With r2SCAN+SOC, we obtain for tetragonal Hf-Ag compound HfAg2 (P4/nmm) (remark: doubtful) an electronic density of states near the Fermi level (within about 0.2 eV) of 0.338 states/eV per atom.

With MACE-MPA-0 (machine-learned potential), we obtain for tetragonal Zn4MgSTe4 (I-4) (remark: without LO-TO splitting) a maximum zone-center phonon frequency (no LO-TO splitting) of 256 cm⁻¹.

With PBEsol, we obtain for MgCd2BeS4 (Pm) a static dielectric constant of 9.

Calculations on PF3 (Ama2) with HSE06+D3(BJ) yield a calculated band-gap energy of 7.2 eV.

Calculations on rhombohedral calcium rhodium arsenide (Ca2Rh3As) (R-3m) ((0001) in-plane biaxial strain of -1%) with PET-OMAD-S (machine-learned potential) yield a lowest q = 0 optical phonon frequency ν_opt (minus sign if imaginary) of 98.13 cm⁻¹.

Calculations on TaNiGe (P-6m2) with PBEsol yield an average volume per atom of 14 Å³/atom.

Calculations on KNaCu2Se2 (P-3m1) with r2SCAN+D3(BJ) yield an average volume per atom of 21 Å³/atom.

With PBEsol, we obtain for B3NP2 (Imm2) a polycrystalline longitudinal sound velocity of 12.08 km s⁻¹, a transverse elastic wave velocity in the polycrystal of 7.757 km s⁻¹ and a θD^el of 1197 K.

Calculations on tetragonal Ca-Hf-Pt compound CaHf2Pt2 (I4/mmm) with PBEsol yield an average volume per atom of 22 Å³/atom.

With PET-OMat-S (machine-learned potential), we obtain for rhombohedral Al2NP (R3m) ((0001) in-plane biaxial strain of -3%) an average volume per atom of 15 Å³/atom.

With HSE06, we obtain for Cs2Sn2O3 (R-3m) an effective mass of electrons of 0.33 mₑ.

Calculations on tetragonal Pd-Ni-Al compound Pd2NiAl3 (P4/mmm) with HSE12s yield an electronic density of states near the Fermi level (within about 0.2 eV) of 0.263 states/eV per atom.

Calculations on monoclinic Bi2Se2IBr (Pm) with MACE-MPA-0+D3(BJ) (machine-learned potential) yield a formation energy from the elements of -0.7 eV/atom.

Calculations on hexagonal niobium nickel silicide (NbNiSi) (P63mc) with SOGGA yield an average volume per atom of 13 Å³/atom.

With r²SCAN, we obtain for monoclinic Au2Ca4SbP (P2/m) (cell parameters taken from Ca4Au2AsP) an electronic density of states near the Fermi level (within about 0.2 eV) of 0.186 states/eV per atom.

Calculations on monoclinic LuYF2Cl4 (C2) with PBEsol yield a polycrystalline longitudinal sound velocity of 4.539 km s⁻¹, a transverse elastic wave velocity in the polycrystal of 2.273 km s⁻¹ and a θD^el of 281.8 K.

With r²SCAN, we obtain for MgCd4S2Se3 (R3m) a formation energy from the elements of -0.9 eV/atom.

With SevenNet-0+D3(BJ) (machine-learned potential), we obtain for Rb2AuCl (R-3m) (remark: doubtful: it relaxed to a cell whose proportions differ from the given one's by over 8%; without LO-TO splitting) a maximum zone-center phonon frequency (no LO-TO splitting) of 113 cm⁻¹.

With vdW-DF3-opt2, we obtain for orthorhombic Al2W2S5O3 (Imm2) (remark: doubtful) an electronic density of states near the Fermi level (within about 0.4 eV) of 0.262 states/eV per atom.

Calculations on orthorhombic Ta-Nb-V-Mn compound Ta2NbV3Mn6 (Cmmm) ((010) in-plane biaxial strain of +2%) with r²SCAN yield an average volume per atom of 13 Å³/atom.

Calculations on cubic titanium palladium antimonide (Ti6PdSb) (Pm-3) with LDA (remark: doubtful: it includes the strain energy of another functional's geometry) yield a formation energy from the elements of -0.4 eV/atom.

Calculations on CuCdInS3 (Cm) with r²SCAN yield a compression modulus of 68 GPa.

With PBEsol, we obtain for cubic Sc-Co-Al compound ScCo2Al (Fm-3m) (cell parameters taken from ScCo2Sn) an electronic density of states near the Fermi level (within about 0.2 eV) of 0.303 states/eV per atom, a Fermi velocity averaged over the Fermi surface of 2.870 10⁵ m/s and a largest atomic spin magnetic moment of 0.000 Bohr magnetons.

With PBEsol, we obtain for cubic Zr-Pt-Sn compound ZrPt4Sn (F-43m) (cell parameters taken from ZrNi4Sn) a lowest q = 0 optical phonon frequency ν_opt (minus sign if imaginary) of -120.5 cm⁻¹.

With PBEsol+D3(BJ), we obtain for rhombohedral CsIF6 (R-3) (remark: doubtful: it includes the strain energy of another functional's geometry) a formation energy from the elements of -2.1 eV/atom.

With PET-OMAD-S (machine-learned potential), we obtain for B2 CuPd (Pm-3m) (pressure: 8 GPa) (remark: without LO-TO splitting) a maximum zone-center phonon frequency (no LO-TO splitting) of 244 cm⁻¹.

Calculations on orthorhombic HfGe3Zr4N2 (Fmmm) with LDA yield an electronic density of states near the Fermi level (within about 0.2 eV) of 0.681 states/eV per atom.

With HSEsol, we obtain for hexagonal Zr-Pt-Zn compound ZrPtZn (P-62m) a calculated band-gap energy of 0.0 eV.

With rVV10, we obtain for rhombohedral Sc2CF2 (R-3m) ((0001) in-plane biaxial strain of +2.25%) an average volume per atom of 14 Å³/atom.

Calculations on orthorhombic tantalum molybdenum oxide (Ta2MoO8) (Cmm2) with HSE06 yield a calculated min. direct gap of 2.782 eV.

With HSE06, we obtain for orthorhombic Ga4PAs3 (Amm2) a calculated min. direct gap of 1.656 eV. In experiments on Ga4PAs3 (alloy, F-43m), the band gap is 1.72 eV (film, photoluminescence).

With r²SCAN, we obtain for orthorhombic aluminum bismuth selenide (Al5Bi3Se3) (Pmm2) (remark: without LO-TO splitting) a maximum zone-center phonon frequency (no LO-TO splitting) of 407 cm⁻¹.